Co3Cu4 [R-3m] was studied in PET-OMat-S (machine-learned potential) (remark: without LO-TO splitting), where its maximum zone-center phonon frequency (no LO-TO splitting) equals 265 cm⁻¹.
Within DFT-LDA, alpha-tin monoxide [P4/nmm, #129] (remark: without LO-TO splitting) is found to have a maximum zone-center phonon frequency (no LO-TO splitting) of 473 cm⁻¹.
Ga2Al2SbAs3 [Amm2] was studied in GFN1-xTB (tight binding) (remark: without LO-TO splitting), where its maximum zone-center phonon frequency (no LO-TO splitting) equals 350 cm⁻¹.
Within DFT-LDA, ordered Mg<sub>0.5</sub>Cd<sub>0.5</sub>Te [P4/mmm, #123] (-1.5% [001] uniaxial strain, lateral dimensions fixed) (remark: without LO-TO splitting) is found to have a maximum zone-center phonon frequency (no LO-TO splitting) of 189 cm⁻¹.
rock salt sodium chloride (at the lattice parameters of AgCl) was studied in revPBE (remark: without LO-TO splitting), where its maximum zone-center phonon frequency (no LO-TO splitting) equals 155 cm⁻¹. In the lab, NaCl (Fm-3m) shows a highest zone-centre phonon of 164 cm⁻¹ (film, far-infrared transmission).
Within DFT-LDA, ordered AlP<sub>0.5</sub>Sb<sub>0.5</sub> [R3m, #160] (-1% (0001) biaxial strain) (remark: without LO-TO splitting) is found to have a maximum zone-center phonon frequency (no LO-TO splitting) of 424 cm⁻¹.
Zr3TiO8 [I-42m] was studied in DFT (PBEsol) (remark: without LO-TO splitting), where its maximum zone-center phonon frequency (no LO-TO splitting) equals 729 cm⁻¹.
Sr<sub>2</sub>Cu<sub>5</sub>Cd<sub>5</sub> [P-6m2, #187] was studied in SevenNet-l3i5 (machine-learned potential) (remark: without LO-TO splitting), where its maximum zone-center phonon frequency (no LO-TO splitting) equals 208 cm⁻¹.
HfMoSe2Te2 [P2/m, monoclinic] was studied in MACE-MPA-0 (machine-learned potential) (remark: without LO-TO splitting), where its maximum zone-center phonon frequency (no LO-TO splitting) equals 205 cm⁻¹.
WTaFe<sub>2</sub> [Fm-3m, #225] was studied in DFT (PBEsol) (remark: without LO-TO splitting), where its maximum zone-center phonon frequency (no LO-TO splitting) equals 209 cm⁻¹.
Within DFT (PBEsol), L21 MnFe<sub>2</sub>Si (remark: without LO-TO splitting) is found to have a maximum zone-center phonon frequency (no LO-TO splitting) of 353 cm⁻¹.
zinc silicon nitride [P3m1, #156] (-0.75% (0001) biaxial strain) was studied in DFT (PBEsol) (remark: without LO-TO splitting), where its maximum zone-center phonon frequency (no LO-TO splitting) equals 1009 cm⁻¹.
Within PET-OMAD-S (machine-learned potential), Ca2TiGeP4 [I-4, tetragonal] (remark: without LO-TO splitting) is found to have a maximum zone-center phonon frequency (no LO-TO splitting) of 401 cm⁻¹.
RuSn<sub>2</sub> [P4<sub>2</sub>/mnm, #136] was studied in DFT (PBE) (remark: without LO-TO splitting), where its maximum zone-center phonon frequency (no LO-TO splitting) equals 244 cm⁻¹.
Bi<sub>2</sub>MnAlO<sub>6</sub> [P4/mmm, #123] was studied in PET-OMat-S (machine-learned potential) (remark: without LO-TO splitting), where its maximum zone-center phonon frequency (no LO-TO splitting) equals 678 cm⁻¹.
brucite (MgH<sub>2</sub>O<sub>2</sub>) (under +4.5% shear between [0001] and [1-100]) was studied in MACE-MPA-0+D3(BJ) (machine-learned potential) (remark: without LO-TO splitting), where its maximum zone-center phonon frequency (no LO-TO splitting) equals 3758 cm⁻¹. Experimentally, unstrained MgH2O2 (brucite, P-3m1) has a highest zone-centre phonon of 3698 cm⁻¹ (powder, FTIR).
Within DFT (PBE), calcium titanate [Pm-3m, #221] (at the lattice parameters of SrTiO<sub>3</sub>) (remark: without LO-TO splitting) is found to have a maximum zone-center phonon frequency (no LO-TO splitting) of 511 cm⁻¹.
Within DFT-LDA, a two-dimensional structure of ordered Hf<sub>0.5</sub>Zr<sub>0.5</sub>Se<sub>2</sub> (uniaxial ε = +2% along the shortest lattice translation) (remark: without LO-TO splitting) is found to have a maximum zone-center phonon frequency (no LO-TO splitting) of 243 cm⁻¹.
Within DFT-LDA, niningerite (magnesium sulfide) (+2% (001) biaxial strain) (remark: without LO-TO splitting) is found to have a maximum zone-center phonon frequency (no LO-TO splitting) of 284 cm⁻¹. In the lab, unstrained MgS (Fm-3m) shows a highest zone-centre phonon of 240 cm⁻¹ (infrared spectroscopy).
Within DFT (PBEsol), anti-CdI2-type tantalum hemicarbide (-0.5% (0001) biaxial strain) (remark: without LO-TO splitting) is found to have a maximum zone-center phonon frequency (no LO-TO splitting) of 673 cm⁻¹.
Within DFT (PBEsol), RuFeS<sub>4</sub> [P2/m, #10] (+1.5% biaxial strain in (010), no Poisson relaxation) (remark: without LO-TO splitting) is found to have a maximum zone-center phonon frequency (no LO-TO splitting) of 457 cm⁻¹.
Hf<sub>2</sub>VN<sub>3</sub> [P2/m, #10] was studied in MACE-MPA-0 (machine-learned potential) (remark: without LO-TO splitting), where its maximum zone-center phonon frequency (no LO-TO splitting) equals 561 cm⁻¹.
Within PET-MAD-S 1.6 (machine-learned potential), Tl<sub>2</sub>CdGeTe<sub>4</sub> [I-42m, #121] (remark: without LO-TO splitting) is found to have a maximum zone-center phonon frequency (no LO-TO splitting) of 218 cm⁻¹.
Within r2SCAN meta-GGA, β-silicon carbide (+2% [001] uniaxial strain) (remark: without LO-TO splitting) is found to have a maximum zone-center phonon frequency (no LO-TO splitting) of 791 cm⁻¹. In the lab, unstrained SiC (3C (zinc blende), F-43m) shows a highest zone-centre phonon of 797.5 cm⁻¹ (292 K, FTIR reflectance).